Simulation summary

1. Zn3Ta2O8 (space group C2/c), B atom occupying a Zn lattice site (site 2 of 2), 1/6 substitution: GW (G0W0@r²SCAN) computed largest energy gap near the Fermi level 3.551 eV, computed HOMO-LUMO energy gap ΔEHL 1.359 eV [expt.: undoped Zn3Ta2O8 (C2/c): band gap = 4.5 eV (powder, UV-Vis diffuse reflectance)]
2. ScGeNbO6 (space group P42nm), neutral Ge vacancy, 36-atom cell, from the pure elements: HSE06 (remark: doubtful: it includes the strain energy of another functional's geometry) formation enthalpy 11.81 eV
3. SrSnO3 (space group C222_1, No. 20), N(O) defect (site 1 of 4), site fraction 1/24: r²SCAN50 computed HOMO-LUMO energy gap ΔEHL 5.512 eV, net spin magnetisation per cell 1 μ_B, maximum spin magnetic moment on a single atom 0.758 μ_B
4. Nb11ReAl4 (space group P1, No. 1), dopant pair: middle: r²SCAN d_min(Re–Re) 3.126 Å
5. SrPt3Ga4 (space group P4/mmm, No. 123): BEEF-vdW electronic density of states near the Fermi level (within about 0.4 eV) 0.454 states/eV per atom, modulus of rigidity (Hill average) 20.20 GPa, E_VRH 56.15 GPa, elastic tensor component C11 119.4 GPa, elastic tensor component C12 57.36 GPa, elastic tensor component C13 75.33 GPa
6. Rb2Li2ZrTe4 (space group C2, No. 5): r²SCAN+D3(BJ) computed largest energy gap near the Fermi level 1.937 eV, computed HOMO-LUMO energy gap ΔEHL 1.937 eV
7. Cu2Sb-type MnAlGe, Sn(Ge) defect, site fraction 1/8: r²SCAN lattice parameter a 3.896 Å, unit-cell edge length c 6.017 Å, average bond length at the dopant site (9 nearest neighbors) 2.736 Å, per-atom volume change ΔV/V0 2.639 %
8. ordered In0.5Ga0.5N (space group R3m, No. 160), Se(N) defect (next to 1 Ga and 3 In), site fraction 1/14: MACE-MPA-0 (machine-learned potential) substitution energy 1.23 eV
9. ordered Bi2S2.5Se0.5 (space group C2/m, No. 12): SCAN (remark: doubtful) electron effective mass 0.18 m_0
10. MgGa2Te4 (space group R-3m): LDA (remark: doubtful: it includes the strain energy of another functional's geometry) formation energy -0.41 eV atom⁻¹
11. BiNbO4 (space group C2/c, No. 15), (010)-oriented surface, 5.6 Å thick film: HISS+SOC computed band gap 4.28 eV [expt.: bulk BiNbO4 (phase not stated): band gap = 3.5 eV]
12. Sn5GeSe6 (space group C2/m, No. 12), (010)-oriented surface, 12.5 Å thick film: HSE12s computed smallest valence-to-conduction band gap at the same k-point 1.163 eV
13. D022 VPt3 (space group I4/mmm), Sc substituting for Pt (site 2 of 2), 1 in 27: PBEsol substitution energy -1.40 eV
14. Al5As2P2Sb (space group Imm2): HSE06 (remark: doubtful: it includes the strain energy of another functional's geometry) ΔE_mix vs. Imm2 Al5As4Sb and Imm2 Al5P4Sb 3.106 meV/atom
15. Ga4GeSb2Te (space group I-42m), P substituting for Sb, 1 in 10: PET-MAD-S 1.6+D3(BJ) (machine-learned potential) substitution energy -0.35 eV
16. Sb2Se3 (space group P2_1/m, No. 11), (010)-oriented surface, 8.0 Å thick film: HSE06 computed band gap 1.84 eV [expt.: bulk Sb2Se3 (Pnma): band gap = 1.2 eV (300 K)]